Formula; Space group; Case; Method; Remark; Result; experiment
MgMn2Se3; Cmcm; -; PBE; -; longest distance from Se to its first shell of neighbours 2.755 Å; -
Co2Fe5Ni2Pt; P4mm; -; PBEsol; -; "density of states within about 0.2 eV of the Fermi level 0.864 states/eV per atom; spin polarisation near the Fermi level -57.24 %; largest spin moment on one atom 2.736 μB"; -
Al2PAs; Cm; -; PBE0; -; theoretical band gap 2.83 eV; -
Al4As3P; P-43m; -; PET-OMat-S+D3(BJ) (machine-learned potential); -; "shear modulus (Hill average) 40.93 GPa; Young's modulus (Hill average) 104.1 GPa; elastic constant C11 112.4 GPa; elastic constant C12 57.87 GPa; elastic constant C44 53.75 GPa; Poisson's ratio (Hill average) 0.272"; -
Hf2ZrS6; -; sheet, -2% biaxial strain in its plane; PBEsol; -; electron affinity 5.35 eV; -
L12 PtNi3; Pm-3m; -; SevenNet-l3i5 (machine-learned potential); -; "shear modulus (Hill average) 76.64 GPa; Young's modulus (Hill average) 205.2 GPa; elastic constant C11 279.5 GPa; elastic constant C12 178.8 GPa; elastic constant C44 101.6 GPa; Poisson's ratio (Hill average) 0.339"; -
CGe5Si4Sn2; P1; -; PET-OMAD-S (machine-learned potential); -; elastic Debye temperature 351.9 K; -
rocksalt hafnium nitride; -; -1.5% biaxial strain in the (001) plane; r2SCAN; -; "density of states within about 0.2 eV of the Fermi level 0.283 states/eV per atom; mean Fermi velocity 11.38 10⁵ m/s"; -
I2OSr2; Cmmm; -; PBEsol; -; formation energy -2.11 eV/atom; -
α-iron; -; -; r2SCAN; -; "density of states within about 0.2 eV of the Fermi level 0.722 states/eV per atom; mean Fermi velocity 4.464 10⁵ m/s; spin polarisation near the Fermi level -66.74 %; largest spin moment on one atom 2.681 μB"; ordered moment = 2.2 μB (bcc, for Fe, 0 K, neutron diffraction)
Rb2NiTe2; Immm; -; MACE-MPA-0 (machine-learned potential); -; volume 34.9 Å³/atom; -
arsenic pentafluoride (AsF5); I4/m; -; PBE+D3(BJ); doubtful; volume 13.7 Å³/atom; AsF5 (P63/mmc): volume = 15.42 Å³/atom (diffraction)
MoN2W; Pmm2; -; RPBE; -; "density of states within about 0.2 eV of the Fermi level 0.544 states/eV per atom; mean Fermi velocity 5.231 10⁵ m/s"; -
O6SnSr2Ti; I4/m; +2% uniaxial strain along [001]; PBE; doubtful; hole mass (harmonic mean over directions) 1.899 m_e; -
AlGaIn2Sb4; R3m; -; PET-OMat-S (machine-learned potential); -; lowest optical phonon at the zone centre (negative if imaginary) 27.82 cm⁻¹; -
GaInN2; P3m1; +3% biaxial strain in the (11-20) plane; AM05; -; "energy relative to the unstrained cell 20.15 meV/atom; mean in-plane stress, positive in tension 7.673 GPa"; -
As3LaO9; C222_1; on the lattice of LaP3O9; PBE0@PBE; -; theoretical band gap 5.85 eV; -
CdGe3Mg2O6; Cm; -; r2SCAN; doubtful; hole mass (harmonic mean over directions) 1.690 m_e; -
germanium-III; -; +1.5% uniaxial strain along [110]; PBE; -; mean transverse strain -0.391 %; -
NiSi4Ti3; Pm; -; PBE; -; density of states within about 0.2 eV of the Fermi level 0.479 states/eV per atom; -
hcp aluminum; P6_3/mmc; -1% biaxial strain in the (0001) plane; PBEsol; without LO-TO splitting; highest zone-center phonon frequency 297 cm-1; -
AlGaLu2O6; Cm; -; MACE-MPA-0 (machine-learned potential); -; lowest optical phonon at the zone centre (negative if imaginary) 81.08 cm⁻¹; -
indium(I) chloride (InCl); Cmcm; -; PBEsol; -; longest distance from In to its first shell of neighbours 3.361 Å; -
Ba2Sr2MoRuO8; Amm2; +2% biaxial strain in the (001) plane; PBE; -; "energy relative to the unstrained cell 9.695 meV/atom; mean in-plane stress, positive in tension 4.975 GPa"; -